Formula, Space group, System, Functional, Remark, Result, measured
AgCuS, Cmcm, -, PBEsol+D3(BJ), -, theoretical widest gap near the Fermi level 0.300 eV; theoretical gap between filled and empty levels 0.300 eV, "AgCuS (room-temperature orthorhombic (beta), Cmc21): band gap = 0.9 eV (optical diffuse reflectance)"
PdPbF4, I4/mcm, -, DD-RSH-CAM, -, theoretical widest gap near the Fermi level 5.549 eV; theoretical gap between filled and empty levels 5.549 eV, -
zinc-blende BeS, F-43m, "Sn substituting for Be, 1 in 27", hybrid DFT (HSE06), -, theoretical widest gap near the Fermi level 2.123 eV; theoretical gap between filled and empty levels 1.104 eV, undoped BeS (F-43m): band gap = 5.5 eV
Al3AsSb2, Pm, "Zn substituting for Al (site 4 of 6), 1 in 12", hybrid DFT (HSE06), -, theoretical widest gap near the Fermi level 1.258 eV; theoretical gap between filled and empty levels 0.000 eV, -
BaH2O7Br2, C2/c, -, DFT (r2SCAN), -, theoretical widest gap near the Fermi level 4.818 eV; theoretical gap between filled and empty levels 4.818 eV, -
CdCsN3O6, R3, -, DD-r2SCANH, -, theoretical widest gap near the Fermi level 6.515 eV; theoretical gap between filled and empty levels 6.515 eV, -
CuBaP2O7, P-1, "substitutional K impurity at the Ba site, sublattice concentration 1/4", hybrid DFT (HSE06), doubtful, theoretical widest gap near the Fermi level 2.608 eV, -
TiSrF5, C2/c, "substitutional Zr impurity at the Ti site, sublattice concentration 1/4", hybrid DFT (HSE06), -, theoretical widest gap near the Fermi level 4.373 eV; net spin moment of the cell 4 μB; largest spin moment on one atom 1.112 μB, -
Ba4SbBiO, I4mm, "substitutional Te impurity at the Sb site, sublattice concentration 1/5", hybrid DFT (HSE06), "doubtful: the cells may be in different spin or electronic states, so their differences needn't come from the stated change", theoretical widest gap near the Fermi level 0.929 eV; net spin moment of the cell 1 μB, -
In3AlP3Sb, Cm, "Te substituting for Sb, 1 in 4", hybrid DFT (HSE06), -, theoretical widest gap near the Fermi level 0.983 eV; theoretical gap between filled and empty levels 0.000 eV, -
Ag4Cu4Ti2SeS7, Cm, far pair, DFT (r2SCAN), -, theoretical widest gap near the Fermi level 1.683 eV; theoretical gap between filled and empty levels 1.683 eV, -
TaLaCa2O6, Pc, -, optB88-vdW, -, theoretical widest gap near the Fermi level 4.210 eV; theoretical gap between filled and empty levels 4.210 eV, -
MgZnGa4O8, R3m, "neutral Ga-on-Mg antisite, 56-atom cell", DFT (LDA), -, theoretical widest gap near the Fermi level 2.145 eV; theoretical gap between filled and empty levels 0.000 eV, "undoped Zn0.5Mg0.5Ga2O4 (alloy, spinel, Fd-3m): optical gap = 4.75 eV (single crystal, optical absorption)"
ordered GeS0.25Se0.75, Pc, -, hybrid DFT (HSE06), -, theoretical widest gap near the Fermi level 1.475 eV; theoretical gap between filled and empty levels 1.475 eV, "GeS0.25Se0.75 (alloy, Pnma): band gap = 1.27 eV (nanostructure, diffuse reflectance)"
Co3CrMg2S8, R-3m, "neutral antisite S on the Mg sublattice, 28-atom host supercell", hybrid DFT (HSE06), "not the ground state; doubtful: the moment doesn't fit the electron count, so bands are partly filled on this k-mesh", theoretical widest gap near the Fermi level 0.797 eV; theoretical gap between filled and empty levels 0.000 eV; net spin moment of the cell 6.5 μB; largest spin moment on one atom 2.984 μB, -
GaLiSi2O6 clinopyroxene, C2/c, "substitutional Bi impurity at the Si site, sublattice concentration 1/8", DFT (PBEsol), -, theoretical widest gap near the Fermi level 2.551 eV; theoretical gap between filled and empty levels 0.225 eV, -
alpha-cristobalite germania, P41212, -, DD-r2SCANH, -, theoretical widest gap near the Fermi level 7.386 eV; theoretical gap between filled and empty levels 7.386 eV, "GeO2 (rutile, P42/mnm): band gap = 4.68 eV"
9R perovskite barium metasilicate, -, "substitutional Ni impurity at the Si site (site 1 of 2), with 16.7% nickel", r2SCANh, -, theoretical widest gap near the Fermi level 2.785 eV; theoretical gap between filled and empty levels 2.785 eV, -
W2ZnLa2Ba2O12, R-3, "neutral W self-interstitial, 38-atom host supercell", AM05, "doubtful: the moment doesn't fit the electron count, so bands are partly filled on this k-mesh", theoretical widest gap near the Fermi level 1.190 eV; theoretical gap between filled and empty levels 0.000 eV, "undoped W2ZnLa2Ba2O12 (R-3): band gap = 3.75 eV (powder, diffuse reflectance)"
corundum-type indium(III) oxide, R-3c, "substitutional Pd impurity at the In site, sublattice concentration 1/12", HSE12, -, theoretical widest gap near the Fermi level 2.069 eV; theoretical gap between filled and empty levels 0.000 eV; net spin moment of the cell 1 μB; largest spin moment on one atom 0.783 μB, "undoped In2O3 (corundum type, R-3c): band gap = 3.0 eV (approximate)"
ZrS2I2, -, "substitutional Te impurity at the S site (site 2 of 2) in a sheet, sublattice concentration 1/12", HISS, -, theoretical widest gap near the Fermi level 2.428 eV; theoretical gap between filled and empty levels 2.428 eV, -
ScBa2AsO6, Fm-3m, "substitutional F impurity at the O site, sublattice concentration 1/24", hybrid DFT (HSE06), -, theoretical widest gap near the Fermi level 1.672 eV; theoretical gap between filled and empty levels 0.971 eV; net spin moment of the cell 1 μB; largest spin moment on one atom 0.186 μB, -
ordered SrZr0.5Ti0.5O3, C2/m, "neutral vacant Sr site, 30-atom host supercell", DFT (r2SCAN), -, theoretical widest gap near the Fermi level 3.002 eV; theoretical gap between filled and empty levels 0.000 eV, -
ordered MnClBr0.5I0.5, Cm, -, DFT (LDA), -, theoretical widest gap near the Fermi level 0.735 eV; theoretical gap between filled and empty levels 0.735 eV, -
Al2Ga5P7, Cm, "neutral antisite P on the Al sublattice (site 1 of 2), 42-atom host supercell", DFT (PBEsol), -, theoretical widest gap near the Fermi level 0.806 eV; theoretical gap between filled and empty levels 0.195 eV, -
TaSr3LiO6, R-3c, -, DD-RSH-CAM, -, theoretical widest gap near the Fermi level 7.004 eV; theoretical gap between filled and empty levels 7.004 eV, -
Ag3PSe4, P-43n, -, DD-RSH-CAM, -, theoretical widest gap near the Fermi level 1.185 eV; theoretical gap between filled and empty levels 1.185 eV, -
monoclinic gadolinium niobate, -, "substitutional Eu impurity at the Gd site, sublattice concentration 1/4", r2SCAN0, doubtful, theoretical widest gap near the Fermi level 4.965 eV, "undoped GdNbO4 (monoclinic fergusonite, C2/c): band gap = 4.93 eV (powder, UV-vis diffuse reflectance)"
chalcopyrite CuBS2, -, "substitutional Sn impurity at the B site, sublattice concentration 1/8", PBEsol+D3(BJ), -, theoretical widest gap near the Fermi level 0.880 eV; theoretical gap between filled and empty levels 0.000 eV, "undoped CuBS2 (I-42d): band gap = 3.61 eV (powder, UV-Vis diffuse reflectance)"
magnesium silicide, Fm-3m, "substitutional Zr impurity at the Mg site, with 2.5% zirconium", DD-PBE0, "doubtful: a hybrid seldom loses a moment, so this one has probably kept a false state from its start", theoretical widest gap near the Fermi level 0.419 eV; net spin moment of the cell 0.000 μB; largest spin moment on one atom 0.000 μB, "undoped Mg2Si (antifluorite, Fm-3m): band gap = 0.77 eV (0 K, indirect)"
Y2MgS4, Cmc21, "neutral vacant Y site (6-fold site), 28-atom host supercell", hybrid DFT (HSE06), "doubtful: the moment doesn't fit the electron count, so bands are partly filled on this k-mesh", theoretical widest gap near the Fermi level 1.299 eV; theoretical gap between filled and empty levels 0.000 eV; net spin moment of the cell 2.75 μB; largest spin moment on one atom 0.641 μB, undoped Y2MgS4 (phase not stated): band gap = 2.38 eV (monoclinic)
Ga4In3PAs6, R3m, -, r2SCAN+D4, -, theoretical widest gap near the Fermi level 0.297 eV; theoretical gap between filled and empty levels 0.297 eV, -